Stillinger-Weber (force field) gives Cd6S2Se3Te [P31m] (uniaxial [0001] strain of -1.2%) a V/N of 27 Å³ per atom.

Measurements on unstrained ScAuSn (F-43m) find a volume of 22.04 Å³/atom (diffraction). CHGNet 0.3.0+D3(BJ) (machine-learned potential) gives half-Heusler ScAuSn [F-43m] (-1.5% uniaxial strain along [001]) a V/N of 22 Å³ per atom.

DFT (PBE) gives Al4GaBN6 [Cm] (external pressure of 3 GPa) a V/N of 10 Å³ per atom.

DFT (PBEsol) gives LaAg2 [P6/mmm] a V/N of 23 Å³ per atom.

In the lab, unstrained MnS (Fm-3m) shows a volume of 17.82 Å³/atom (diffraction). DFT (PBE) gives alpha-manganese sulfide (biaxially strained by +1.2% in the (001) plane) (remark: not the ground state) a V/N of 17 Å³ per atom.

DFT (PBEsol) predicts that ZrPb2GeO6 [Amm2] (biaxially strained by -3.6% in the (100) plane) has a V/N of 13 Å³ per atom.

MACE-MPA-0 (machine-learned potential) predicts that CdZn4S5 [R3m] (-2.4% biaxial strain in the (10-10) plane) has a V/N of 21 Å³ per atom.

DFT (PBEsol) predicts that NaRbSeO4 [P-3m1] has a V/N of 16 Å³ per atom.

PET-OMAD-S (machine-learned potential) predicts that WSiC2 [Cm] has a V/N of 12 Å³ per atom.

PET-MAD-S 1.6 (machine-learned potential) predicts that SnSi2Ge3 [Cm] has a V/N of 24 Å³ per atom.

vdW-DF-cx gives SbNbCl8 [C2/m] a V/N of 27 Å³ per atom.

Measurements on Si (Fd-3m) find a volume of 20.02 Å³/atom (298 K, diffraction). DFT-LDA predicts that silicon (Si) [Pm-3m] has a V/N of 16 Å³ per atom.

DFT (PBEsol) predicts that Sn3P4 [P63/m] has a V/N of 29 Å³ per atom.

DFT (PBE) gives BiHg2K2Sb [P-6m2] a V/N of 38 Å³ per atom.

DFT (PBEsol) gives CrMoN2 [P-3m1] (-1% biaxial strain in the (0001) plane) a V/N of 9 Å³ per atom.

As measured, In3Sc (Pm-3m) has a volume of 22.18 Å³/atom (diffraction). DFT-LDA predicts that AuCu3-type In3Sc [Pm-3m] has a V/N of 21 Å³ per atom.